Computed values

Task: estimate the LDA result for Sc5Pt4Sn (space group P4/mmm).
Answer: calculated band gap 0.0 eV

Q: What does HSE06 give for Zr₂PdCu (space group P4/mmm, #123) (under uniaxial strain of +2% in the [110] direction)?
A: The calculated band gap is 0.0 eV.

Q: What does r²SCANh give for Na₂ZnSiS₄ (space group Pc, #7) (using the Ag₂ZnSiS₄ cell parameters)?
A: The calculated band gap is 4.8 eV.

Q: What does vdW-DF-cx give for La₂Ir₄Si₄ON (space group P4/mmm, #123)?
A: The calculated band gap is 0.0 eV.

Q: What does LDA give for C₆H₅N₃OTe (space group P2₁, #4) (at p = 6 GPa)?
A: The calculated band gap is 1.4 eV.

Task: estimate the GGA-PBEsol result for Zr₂Ni₁₂Si₇ (space group P3̄, #147) ((112̄0) biaxial strain, ε_∥ = -3.6%, ε_⊥ = 0).
Answer: calculated band gap 0.0 eV

Q: What does PBEsol+D3(BJ) give for C₃H₂F₆O₄S₂ (space group P2₁, #4) (at p = 1 GPa)?
A: The calculated band gap is 5.6 eV.

Task: estimate the GGA-PBEsol result for PtCuAl (space group Imma, #74) (using the RuCuAl cell parameters).
Answer: calculated band gap 0.0 eV

Task: estimate the HISS result for Mn2AlPt (space group P4/mmm) (remark: not the ground state).
Answer: calculated band gap 0.0 eV

Q: What does LDA give for LiB (space group P63/mmc) (on the lattice of RhB)?
A: The calculated band gap is 0.0 eV.

Q: What does GLLB-SC give for CSe₂ (carbon diselenide) (space group Pa3̄, #205) (at p = 1 GPa)?
A: The calculated band gap is 3.6 eV.

When SrRuO3 (Pnma) is measured, the band gap is 0 eV (a metal, no gap).
Q: What does HSE06 give for tetragonal perovskite monostrontium ruthenate (space group I4/mcm, #140)?
A: The calculated band gap is 0.0 eV.

Q: What does GGA-PBEsol give for In₆AlAs₆Sb (space group R3m, #160)?
A: The calculated band gap is 0.0 eV.

Task: estimate the r²SCAN result for CuAgPtNiAl₄ (space group Pmmm, #47).
Answer: calculated band gap 0.0 eV

Q: What does DD-RSH-CAM give for C₂N₂S₂Se (space group Pnma, #62) (at p = 1 GPa)?
A: The calculated band gap is 4.1 eV.

Q: What does M06 give for MgCd₇SeTe₇ (space group Pmm2, #25)?
A: The calculated band gap is 2.0 eV.

Task: estimate the rVV10 result for C₂N₂O (space group Cmce, #64).
Answer: calculated band gap 4.5 eV

Q: What does HSE06 give for Cu₂HgTiS₄ (space group I4̄2m, #121) (under uniaxial strain of +2.25% in the [100] direction)?
A: The calculated band gap is 1.3 eV.

Task: estimate the r²SCAN+D3(BJ)-ATM+SOC result for Hf₃Nb₃Ir₂ (space group Pmm2, #25).
Answer: calculated band gap 0.0 eV

Q: What does OFR2 give for CoOF (space group P41212) (on the lattice of TiOF)?
A: The calculated band gap is 0.0 eV.

Task: estimate the HSE06 result for K₂AsGeH (space group P2₁/m, #11).
Answer: calculated band gap 1.0 eV

Q: What does GGA-PBEsol give for Na4BaAs2 (space group R-3m)?
A: The calculated band gap is 0.6 eV.

Q: What does HSEsol give for Ca2TiO4 (space group P4122)?
A: The calculated band gap is 4.9 eV.

Task: estimate the LDA result for Ca₂ReO₄ (space group I4/mmm, #139).
Answer: calculated band gap 0.0 eV

Q: What does LDA give for NaScW₂O₈ (space group P3̄m1, #164) (using the NaAlW₂O₈ cell parameters)?
A: The calculated band gap is 4.0 eV.

Q: What does HSE12 give for Mn₁₃Fe₃ (space group Amm2, #38) (ε_biax = +2.4% in the (100) plane)?
A: The calculated band gap is 0.0 eV.

Q: What does HSE06 give for NaHSe (sodium hydroselenide) (space group P2₁/m, #11) (sheared by +1.5% between the [001] and [010] axes)?
A: The calculated band gap is 3.5 eV.

Q: What does LDA give for K2FeSe2 (space group Ibam)?
A: The calculated band gap is 0.2 eV.

Task: estimate the HSE06 result for Sr3Pb3N2Bi2 (space group P-3m1) (remark: doubtful: the gap is so narrow that the bands may be crossed or inverted).
Answer: calculated band gap 0.1 eV

Task: estimate the sX-LDA result for Pb₄CdS₄Te (space group I4/m, #87).
Answer: calculated band gap 1.0 eV

Task: estimate the TPSSh result for Rb2MgMnF6 (space group Fm-3m) (spins alternating (001) planes).
Answer: calculated band gap 5.1 eV

Task: estimate the HISS result for C₉H₁₁ClN₂O (space group P1̄, #2).
Answer: calculated band gap 4.1 eV